Crystal; Symmetry; Case; Theory; Remark; Result; experimental value
Li2MnO2; P-3m1; -; revTPSS; -; magnetic moment 1.0 μB/atom; -
rhombohedral ordered K₀.₅Li₀.₅NbO₃; R3m; +0.8% equibiaxial strain in (0001); r2SCAN; doubtful; lattice constant c 16.21 Å; -
orthorhombic NbZrHf₂O₈; Pmm2; uniaxially strained by +0.75% along [100]; AM05; doubtful; density of states within about 0.4 eV of the Fermi level 0.256 states/eV per atom; -
trigonal InCuPd; P3m1; -; MACE-MPA-0 (machine-learned potential); without LO-TO splitting; highest zone-center phonon 183 cm-1; -
NbMo7N8; P3m1; -3% uniaxial strain along [0001]; PBEsol; -; volume 10 Å³/atom; -
L11 CoPt; R-3m; no spin; PBEsol; -; volume 13 Å³/atom; CoPt (P4/mmm): volume 13.34 Å³/atom (diffraction)
DyTaO4; P2/c; -; PBEsol; not the ground state; "lattice constant a 5.112 Å; lattice constant b 5.437 Å; lattice constant c 5.287 Å; density 9.276 g/cm³; mean distance to the nearest neighbour 1.976 Å; β of the conventional cell 96.84 °"; a = 5.14 Å (on the paper's own axes)
tetragonal ordered AlAs₀.₅P₀.₅; P4̄m2; uniaxially strained by +3% along [001]; PBE0@PBE; -; theoretical smallest direct gap 2.837 eV; -
matlockite PbFCl; -; -; revPBE; doubtful; hole mass (harmonic mean over directions) 0.961 m_e; -
orthorhombic ordered Si₀.₅Ge₀.₅; Iba2; +3.6% equibiaxial strain in (001); Tersoff (force field); -; "energy relative to the unstrained cell 21.65 meV/atom; mean in-plane stress, positive in tension 4.800 GPa"; -
orthorhombic iron digermanide (FeGe₂); Fmmm; +2% (110) biaxial strain, out-of-plane dimension fixed; RPBE; -; magnetic moment 0.0 μB/atom; -
Lu2Pt8GaSb; R3m; -; SevenNet-0 (machine-learned potential); -; lowest optical phonon at the zone centre (negative if imaginary) -54.57 cm⁻¹; -
SrCeO3; P3m1; -; SevenNet-0 (machine-learned potential); -; "elastic constant C11 128.8 GPa; elastic constant C12 148.1 GPa; elastic constant C13 56.78 GPa; elastic constant C33 103.2 GPa; elastic constant C44 41.55 GPa"; -
orthorhombic MoTa; Cmmm; -; LDA; -; formation energy -0.1 eV/atom; -
trigonal ordered GeS₁.₄Se₀.₆; P3m1; -; r2SCAN+D3(BJ); doubtful: it includes the strain energy of another functional's geometry; formation energy -0.3 eV/atom; -
zinc-blende gallium bismuthide; -; uniaxially strained by -0.8% along [001]; r2SCAN; -; "density 7.236 g/cm³; mean distance to the nearest neighbour 2.749 Å; shortest distance from Bi to its first shell of neighbours 2.749 Å; longest distance from Bi to its first shell of neighbours 2.749 Å; mean transverse strain 0.271 %"; -